Calculated properties

Tl3Mg2SbS6 (C2/m); hybrid DFT (HSE06); calculated lowest direct bandgap: 0.62 eV; calculated Eg^SOC: 0.52 eV; calculated direct band gap with SOC: 0.58 eV
Sr6BiSb2As (P21/c); hybrid DFT (HSE06); calculated lowest direct bandgap: 1.17 eV; calculated Eg^SOC: 0.96 eV; calculated direct band gap with SOC: 0.99 eV
LiAgHfSe3 (P21/m); hybrid DFT (HSE06); calculated lowest direct bandgap: 1.81 eV; calculated Eg^SOC: 1.72 eV; calculated direct band gap with SOC: 1.74 eV
NaErSe2 (R-3m); hybrid DFT (HSE06) (remark: 4f levels left out); calculated lowest direct bandgap: 3.80 eV
BaSnO2 (P2_1/c); hybrid DFT (HSE06); calculated lowest direct bandgap: 2.22 eV; calculated Eg^SOC: 2.21 eV; calculated direct band gap with SOC: 2.21 eV
ScTaRh2Sb2 (Pmn21); hybrid DFT (HSE06); calculated lowest direct bandgap: 1.36 eV; calculated Eg^SOC: 1.08 eV; calculated direct band gap with SOC: 1.34 eV
Bi2CoRuO8 (Cmmm); hybrid DFT (HSE06); calculated lowest direct bandgap: 0.99 eV
Rb5Np2F12 (C2/m); hybrid DFT (HSE06); calculated lowest direct bandgap: 0.30 eV
RbBi(SeO4)2 (R-3); hybrid DFT (HSE06); calculated lowest direct bandgap: 4.88 eV; calculated Eg^SOC: 4.27 eV; calculated direct band gap with SOC: 4.35 eV
C28H18Cl6 (P-1); hybrid DFT (HSE06); calculated lowest direct bandgap: 4.57 eV; calculated Eg^SOC: 4.55 eV
AcZnPuO6 (P312); hybrid DFT (HSE06); calculated lowest direct bandgap: 2.88 eV
titania-II; hybrid DFT (HSE06); calculated lowest direct bandgap: 4.26 eV; calculated Eg^SOC: 4.19 eV [measured: TiO2 (Pbcn): optical gap = 3.18 eV (nanostructure, roughly, taken as an indirect gap, at an unstated temperature, by EELS and diffuse reflectance, on a nanocrystalline powder); TiO2 (anatase, I41/amd): smallest direct gap = 3.98 eV (experiment quoted from earlier work)]
Fr2PtPo2 (Immm); hybrid DFT (HSE06); calculated lowest direct bandgap: 1.70 eV; calculated Eg^SOC: 0.65 eV; calculated direct band gap with SOC: 1.08 eV
Rb2YF5 (Pnma); hybrid DFT (HSE06); calculated lowest direct bandgap: 8.96 eV; calculated Eg^SOC: 8.90 eV
C11H18BNO5 (P2_1); hybrid DFT (HSE06); calculated lowest direct bandgap: 5.09 eV; calculated Eg^SOC: 5.00 eV
Ba3Cr2SbO9 (Ama2); hybrid DFT (HSE06); calculated lowest direct bandgap: 1.09 eV; calculated Eg^SOC: 1.04 eV
Li3BiO(OH)4·2H2O (P-1); r2SCAN+rVV10; calculated lowest direct bandgap: 4.78 eV; calculated Eg^SOC: 4.31 eV
RbLiSnO2 (C2/m); hybrid DFT (HSE06); calculated lowest direct bandgap: 3.34 eV; calculated Eg^SOC: 2.86 eV; calculated direct band gap with SOC: 3.34 eV
ZnScMo3O8 (Cc); hybrid DFT (HSE06); calculated lowest direct bandgap: 1.61 eV
Ba2MgMo4O10(SeO3)4 (P1); r2SCAN+U; calculated lowest direct bandgap: 1.50 eV
LiCm(CN2)2 (P21/m); DFT (r2SCAN); calculated lowest direct bandgap: 3.37 eV
CsRbAgCl3 (P21/m); hybrid DFT (HSE06); calculated lowest direct bandgap: 4.26 eV; calculated Eg^SOC: 4.20 eV
InPa(BO3)2 (C2/c); DFT (r2SCAN); calculated lowest direct bandgap: 2.01 eV; calculated Eg^SOC: 1.81 eV
Cu2CrSiS4 (I-42m); DFT (r2SCAN); calculated lowest direct bandgap: 0.39 eV
Rb2Ce2PaSe6 (C2/m); hybrid DFT (HSE06); calculated lowest direct bandgap: 2.28 eV
C10H22N2O (C2/c); hybrid DFT (HSE06); calculated lowest direct bandgap: 6.48 eV; calculated Eg^SOC: 6.32 eV
Ba3Tc2O7 (I4/mmm); hybrid DFT (HSE06); calculated lowest direct bandgap: 2.87 eV
BiCuSF2 (Cmcm); hybrid DFT (HSE06); calculated lowest direct bandgap: 3.06 eV; calculated Eg^SOC: 2.45 eV; calculated direct band gap with SOC: 2.66 eV
C6H8FNO2 (P4_1); hybrid DFT (HSE06); calculated lowest direct bandgap: 7.14 eV; calculated Eg^SOC: 7.14 eV
ScInS2 (R-3m); hybrid DFT (HSE06); calculated lowest direct bandgap: 2.18 eV; calculated Eg^SOC: 0.82 eV
AgHgPO4 (Fdd2); hybrid DFT (HSE06); calculated lowest direct bandgap: 2.15 eV; calculated Eg^SOC: 1.85 eV; calculated direct band gap with SOC: 2.13 eV
Na2LiTlF6 (P2_1/c); hybrid DFT (HSE06); calculated lowest direct bandgap: 5.49 eV; calculated Eg^SOC: 5.47 eV; calculated direct band gap with SOC: 5.47 eV